Simulation summary

| crystal | space group | method | result | measured |
|---|---|---|---|---|
| SrAu8Al4 | I4/mmm, no. 139 | r2SCAN meta-GGA | real relative permittivity (n² − k²) at 633 nm -14; dielectric loss factor ε″ at 633 nm wavelength 15 | - |
| CaAu3 | Pmmn | r2SCAN meta-GGA | per-atom electron population of the occupied Au(5d) states 9.8; occupied Au 5d band center relative to the Fermi level -4.41 eV | - |
| C19H12BrN3O2 | P-1 | HSE06 hybrid DFT | calculated band gap 2.19 eV | - |
| K2GaNpCl6 | R3, no. 146 | r2SCAN+rVV10 shifted to the HSE06 gap | n_∞ 1.70; ε_inf 2.87; n(589 nm) 1.73; birefringence Δn at long wavelengths 0.003; Δn(589 nm) 0.006; Abbe no. 31 | - |
| Ca8Al2Sn | Immm, no. 71 | r2SCAN meta-GGA | d ln M/d ln V -0.13; inverse volume compressibility 29.7 GPa | - |
| WNi9Ge2 | P4/mmm | r2SCAN meta-GGA | Bader volume averaged over W sites 13.2 Å^3; Bader volume averaged over Ni sites 10.7 Å^3; Bader volume averaged over Ge sites 12.7 Å^3 | - |
| Bi3InO6 | R-3, no. 148 | r2SCAN meta-GGA | E(VB) − E(VB−1) 0.00 eV | - |
| Li3Pt2Si | I4_1/amd, no. 141 | r2SCAN meta-GGA | imaginary dielectric function ε_2 (interband only) at 3 eV 12; imaginary dielectric function ε_2 (interband only) at 5 eV 5.5 | - |
| GdBi3O4Cl4 | Pmm2, no. 25 | r2SCAN+rVV10 | hole effective mass along the a axis 0.91 m0; m*_h,b 1.3 m0; effective hole mass along the crystallographic c axis 48 m0 | - |
| Rb3Ca2F7 | I4/mmm, no. 139 | r2SCAN meta-GGA | E(VB) − E(VB−1) 0.00 eV | - |
| MgIrGa4 | Pmma | r2SCAN meta-GGA | intensity reflection coefficient at 450 nm 59 %; intensity reflection coefficient at 550 nm 60 %; intensity reflection coefficient at 633 nm 56 %; intensity reflection coefficient at 650 nm 55 % | - |
| Ba8Bi5I | I-4, no. 82 | r2SCAN+rVV10 | EFG tensor eigenvalue V_zz for I 2.17 ×10²¹ V/m²; EFG asymmetry parameter η at the I site 0.00; absolute value of the nuclear quadrupole coupling constant of iodine 36.1 MHz; highest I NQR frequency 10.8 MHz | - |
| Rb3VCl6 | C2/c, no. 15 | r2SCAN+U+rVV10 | per-atom electron population of the occupied Rb(4p) states 6.0; VBM-referenced center of mass of the occupied Rb 4p partial DOS -9.40 eV; per-atom electron population of the occupied V(3d) states 3.4; VBM-referenced center of mass of the occupied V 3d partial DOS -1.78 eV; per-atom electron population of the occupied Cl(3p) states 5.6; VBM-referenced center of mass of the occupied Cl 3p partial DOS -2.11 eV | - |
| ZrNi9Sn2 | P4/mmm, no. 123 | r2SCAN meta-GGA | real relative permittivity (n² − k²) at 633 nm -9.4; dielectric loss factor ε″ at 633 nm wavelength 23 | - |
| arsenopyrite-type RuAsS | - | r2SCAN meta-GGA | EFG tensor eigenvalue V_zz for Ru -8.61 ×10²¹ V/m²; EFG asymmetry parameter η at the Ru site 0.10; absolute value of the nuclear quadrupole coupling constant of ruthenium 95.8 MHz; highest Ru NQR frequency 28.7 MHz; EFG tensor eigenvalue V_zz for As 26.7 ×10²¹ V/m²; EFG asymmetry parameter η at the As site 0.13 | - |
| CoGa2S4 | I-4 | r2SCAN meta-GGA | mean combined spin moment of each Co atom and the polarization it induces 3 Bohr magnetons | - |
| Zr6CP2 | C2/m | r2SCAN meta-GGA | CIE L* 75; colour parameter a* 2; CIELAB yellow-blue coordinate b* 1; C* (CIELAB color) 2 | - |
| Ca2NiPt2 | Immm, no. 71 | r2SCAN meta-GGA | width of the photon-energy range with hyperbolic dispersion 0.00 eV; average interband dielectric loss factor ε″ over the 800–2500 nm band 29 | - |
| Mn4PaSnS8 | R3m, no. 160 | r2SCAN meta-GGA | total magnetic moment per atom 0.67 Bohr magnetons per atom | - |
| RaNi2F6 | P-31m | HSE06 hybrid DFT | calculated band gap 6.23 eV | - |
| BaMgAgAs2 | I-4m2, no. 119 | r2SCAN meta-GGA | shear modulus μ 21.6 GPa; elastic modulus 56.6 GPa; Poisson ratio (ν) 0.31; volumetric mass density 5.69 g cm⁻³; inverse volume compressibility 48.1 GPa; universal elastic anisotropy index 0.98 | - |
| Ca2YInO | P4/mmm, no. 123 | r2SCAN meta-GGA | density of states at the Fermi energy 0.073 per eV per atom | - |
| MgRuIr2Ga4 | R-3m, no. 166 | r2SCAN meta-GGA | absorption cross section per unit volume of a small sphere in water from 400 to 700 nm 17 μm²/μm³; absorption cross section per unit volume of a small sphere in water from 700 to 1350 nm 5.0 μm²/μm³ | - |
| C8H6BrIN2O3 | P-1 | r2SCAN+rVV10 | volume 12.2 Å3/atom | volume = 13.09 Å³/atom (293 K, diffraction) |